First-principles data

compound	symmetry	case	theory	computed band gap [eV]	lab value
Hf2TaGe4Si2	C222, #21	-	DFT-PBEsol	0.00	-
LaCI	C2/m, #12	-	PBE+D3(BJ)	0.00	band gap = 0 eV (a metal, no gap)
3C-SiC	F-43m	(110) surface, 18.6 Å film, hydrogen-capped	DFT-HSE06	2.52	bulk SiC (3C, zincblende, F-43m): band gap = 2.4 eV (298 K)
tin antimonide	I-4m2, #119	(100)-oriented surface, thickness t = 5.9 Å	DFT-PBEsol	0.00	bulk SnSb (alloy, R-3m): band gap = 0 eV (metallic, no gap)
ordered Mg0.5Zn0.5O	P3m1, #156	(11-20)-oriented surface, thickness t = 8.2 Å	DFT-PBEsol	2.12	Mg0.5Zn0.5O (alloy): band gap = 4.5 eV (film)
InGa2Sb3	I-4m2	(100) surface, 4.4 Å film	DFT-r2SCAN	0.94	-
GaAlAs2	Pmn21	(110) surface, 7.2 Å film	HSE06@PBE	1.06	-
FePd2Ni4	C2/m	(100) surface, 4.2 Å film	DFT-PBEsol	0.00	-
TiSiGe	F222, #22	(110)-oriented surface, thickness t = 4.3 Å	DFT-r2SCAN	0.00	-
diaspore (HAlO2)	Pnma, #62	-	TPSS	6.14	-
ScCdInC2	P-4m2	-	GW (G₀W₀@PBE)	0.58	-
WC-type NbN	P-6m2	-	AM05	0.00	NbN (phase not stated): band gap = 0 eV (a metal, no gap)
arsenic trisulfide	P-1, #2	two-dimensional crystal, 2-layer slab	HSE06@PBE	2.84	bulk As2S3 (monoclinic, P21/c): band gap = 2.5 eV
Hg3Zn5S8	Pm	-	PBE+D3(BJ)	1.05	-
Ga5N4As	Cm	-	PBE+D3(BJ)	0.00	-
TiNbSi4	P2_1/m, #11	-	DFT-PBEsol	0.00	-